Pb2HfTiO6 (space group R3m) by HSE -> atomic volume 13.3 Å³ per atom
ZnTe (space group P4/nmm) by r2SCAN+rVV10 -> formation enthalpy -0.39 eV atom⁻¹; vs experimental value: ZnTe (F-43m): formation enthalpy = -28.1 kcal/mol, or -0.609 eV/atom (298 K)
Ti2HgO5 (space group P-1, no. 2) by r2SCANh, of the electrons alone, at long wavelengths -> birefringence magnitude 0.272, refraction index 1.952
Ga4ZnRu2Ge (space group P42/m, no. 84), temperature: 600, bands: hse06, carriers: holes, doping: 19 by perturbation theory (r2SCAN) -> high-frequency dielectric constant used as input to AMSET 19.6
CeCa6O8 (space group Fm-3m, no. 225) by HSE -> calculated direct band gap 4.83 eV, calculated band-gap energy (incl. SOC) 4.66 eV, ρ_calc 3.72 g/cc, E_compound − E_competing phases 66 meV/atom
tungsten silicide (WSi2) (space group P63/mmc, no. 194) by HSE06+D3 -> atomic volume 14.9 Å³ per atom; vs experimental value: WSi2 (I4/mmm): volume = 13.48 Å³/atom (diffraction)
PdMg5Ca (space group Cmcm, no. 63), spin-orbit: if heavy by r²SCAN -> electrical resistivity of a square nanowire 8 nm wide at 300 K (r2SCAN, with any SOC correction) 16.6 μΩ-cm
VNb4O5 (space group P4mm, no. 99) by r2SCAN+U (remark: the magnetic order is undecided) -> max. atomic moment 1.79 μB, saturation magnetic polarisation Js 0.00 T, absolute DOS spin polarization at EF 0.00 %, energy advantage of parallel spin alignment over the best alternative arrangement -207 meV per magnetic atom
HfGeSi (space group Fdd2, no. 43) by r2SCAN+rVV10 -> atomic volume 16.6 Å³ per atom
Ta3As2Se (space group P-62m, no. 189), spin-orbit: if heavy by the Boltzmann equation for a metal (r2SCAN, scaled by Ziman's formula, with PBEsol's spin-orbit correction) -> ρph(77 K) from Ziman's formula (r2SCAN, with any SOC correction) 3.17 μΩ-cm
C40 vanadium disilicide(0001) surface by r²SCAN -> surface energy σ 2.08 J/m2
Al4ZnNi(1 0 0) surface (space group P4/mcc, no. 124), treated as non-magnetic by r²SCAN -> work function φ 4.41 eV
ScNaS2 (space group R-3m, no. 166), temperature: 300, grain: 20 by Boltzmann equation in PET-MAD, on a structure that the potential relaxed and DFT didn't -> orientationally averaged lattice thermal conductivity κ_lat with grain-boundary scattering (d = 20 nm, T = 300 K, ML potential, BTE) 3.95 W m-1 K-1
Se8S (space group C2) by r²SCAN -> ρ_calc 4.20 g/cc, E_compound − E_competing phases 15 meV/atom
ScHf2N3 (space group Immm), (150) surface by GGA-PBEsol -> surface energy σ 2.07 J/m2
Sr4Ag2HgCd3V6O24 (space group C2/c), (011) surface by r²SCAN (remark: may be polar) -> surface energy σ 0.87 J/m2
KMoS (space group P63/m) by r²SCAN -> degree of current spin polarization (negative when minority-spin dominated) -4 %, lowest plasma frequency ωp along any direction 0.65 eV, largest principal plasma frequency 3.51 eV, resistivity × mean free path (ρλ) 57.7 10⁻¹⁶ Ω m², resistivity × electron MFP, best axis 21.1 10⁻¹⁶ Ω m², resistivity × electron MFP, worst axis 422.8 10⁻¹⁶ Ω m²
Bi3Lu4Te (space group Pm-3m, no. 221) by r2SCAN+rVV10 -> formation enthalpy -1.04 eV atom⁻¹
Ga2Al3B3O12 (space group P21/c) by r²SCAN -> ρ_calc 4.36 g/cc, E_compound − E_competing phases 41 meV/atom, atomisation energy per atom 6.16 eV atom⁻¹
Al2Mg (space group Fd-3m, no. 227) by r²SCAN -> ρ_calc 2.36 g/cc, E_compound − E_competing phases 1 meV/atom, atomisation energy per atom 2.97 eV atom⁻¹, total DOS at the Fermi energy 0.33 per eV per atom
AlPdGe (space group Amm2, no. 38) by r²SCAN -> atomic volume 16.3 Å³ per atom
IrW2N (space group P-6m2, no. 187) by r²SCAN -> atomic volume 12.6 Å³ per atom
iron(IV) fluoride (FeF4) (space group C2/c, no. 15), temperature: 300 by Boltzmann equation in r2SCAN+U -> mean phonon Γ/ω at 300 K (r2SCAN+U BTE) 4.94 %, κC/(κP + κC) at T = 300 K (r2SCAN+U phonon BTE) 33.05 %
pyrite-type MnTe2 (space group Pa-3) by r2SCAN+rVV10 -> bulk modulus K 44 GPa; vs experimental value: bulk modulus = 32.4 GPa (pyrite)